| Crystal | Symmetry | System | Functional | Remark | Calculated smallest direct gap [eV] | experiment |
|---|---|---|---|---|---|---|
| (101̄0) B4 magnesium selenide surface | - | 14.6 Å film | HSE06@PBE | - | 3.553 | bulk MgSe (zinc blende, F-43m): band gap = 4.05 eV (300 K) |
| SnGeSeTe | R3m, #160 | - | LDA | - | 0.273 | - |
| ordered In₀.₅Ga₀.₅P | P3m1, #156 | - | PBE+D3(BJ) | - | 0.680 | In0.5Ga0.5P (alloy, F-43m): band gap = 1.85 eV (direct) |
| ZrTiO4 | Pmma | - | HSE06 | - | 3.643 | ZrTiO4 (alloy, Pbcn): band gap = 3.65 eV (diffuse reflectance at room temperature) |
| (010) CaMgF₄ surface | Cmmm, #65 | 3.6 Å film | HSE06@PBE | - | 6.072 | - |
| MoSeTe | R3m, #160 | - | optB86b-vdW | - | 1.292 | - |
| (010) Ge₅Si surface | Imm2, #44 | 12.1 Å film, hydrogen-capped | PBE0@PBE | - | 2.164 | - |
| (001) ordered Sn₀.₅Ge₀.₅O₂ surface | P2₁/c, #14 | 7.6 Å film | HSE06@PBE | - | 2.592 | - |
| Al2AsSb | P3m1 | (11-20) surface, 4.2 Å film | GGA-PBEsol | - | 1.731 | - |
| In2Al3P5 | Imm2 | - | HSE06 | - | 1.931 | - |
| (010) Sc₂AlInN₄ surface | Cm, #8 | 6.3 Å film | r2SCAN+D3(BJ)-ATM | - | 1.259 | - |
| antimony selenide | Pnma, #62 | - | HSE06 | - | 1.269 | smallest direct gap = 1.22 eV |
| (112̄0) K₄ZnP₂ surface | R3̄m, #166 | 14.1 Å film | LAK | - | 0.716 | - |
| (112̄0) Ga₂BSbAs₂ surface | P3m1, #156 | 3.9 Å film | r2SCAN+D3(BJ)-ATM | - | 1.761 | - |
| scandium nitride | - | film, in (001) orientation,, about 11 Å thick, with In for the outermost Sc | GGA-PBE | - | 0.395 | - |
| cubic CsO4Cl | F-43m | (110) surface, 8.6 Å film | PBE0@PBE | doubtful: the cell's symmetry or starting geometry may have kept it from a lower structure | 7.309 | - |
| Cs2O | R-3m | - | HSE06@PBE | - | 2.333 | smallest direct gap = 2.2 eV (powder, 4.2 K, optical absorption) |
| (010) ordered Hf₀.₅Zr₀.₅O₂ surface | Pmmn, #59 | 3.6 Å film | GGA-PBEsol | - | 3.687 | - |
| rock-salt sodium bromide | Fm3̄m, #225 | - | GLLB-SC | - | 7.889 | band gap = 7.1 eV |
| Mg2SnS3 | P-3m1 | - | HSE06@PBE | - | 2.106 | - |
| alpha-SnO | P4/nmm | sheet, 4 layers | optB88-vdW | - | 1.970 | bulk SnO (P4/nmm): smallest direct gap = 2.27 eV |
| boron nitride | P6̄m2, #187 | nanosheet, 4 layers | GLLB-SC | - | 7.564 | BN (hexagonal (layered), P63/mmc): smallest direct gap = 6.42 eV (film, 300 K, photocurrent excitation spectroscopy) |
| (100) InGaAl₂N₄ surface | I4̄, #82 | 4.6 Å film | HSEsol | - | 1.672 | - |
| TeCrO₆ | Pm, #6 | - | HSE06 | - | 2.727 | - |
| (112̄0) ordered Cd₀.₂₅Zn₀.₇₅O surface | P3m1, #156 | 4.9 Å film | HSEsol | - | 2.786 | Cd0.25Zn0.75O (alloy, P63mc): band gap = 2.46 eV (film, near-band-edge luminescence) |
| (100) InAl₂P₂As surface | Imm2, #44 | 8.0 Å film | GGA-PBEsol | - | 1.469 | - |
| ordered Bi₂S₁.₅Se₁.₅ | C2/m, #12 | nanosheet, 1 layer | PBE0@PBE | - | 2.477 | - |
| Ga3AlAs4 | P3m1 | - | GGA-PBE | - | 0.590 | Ga0.75Al0.25As (alloy, F-43m): band gap = 1.81 eV (film, 300 K, direct, reflectivity) |
| 4H-tin disulfide | P6₃mc, #186 | nanosheet, 2 layers | RPBE+D3 | - | 1.770 | bulk SnS2 (P-3m1): smallest direct gap = 2.88 eV (optical measurement) |
| α-cristobalite GeO2 | P41212 | (001) surface, 18.0 Å film | HSE06@PBE | - | 4.119 | bulk GeO2 (rutile, P42/mnm): band gap = 4.68 eV (10 K, optical absorption) |
| (0001) beta-silicon nitride surface | - | 7.3 Å film | PBE+D3(BJ) | - | 1.974 | bulk Si3N4 (Fd-3m): band gap = 4.85 eV (powder, soft X-ray emission and absorption) |
| 2H-tungsten ditelluride | P6₃/mmc, #194 | - | optB88-vdW | - | 1.027 | - |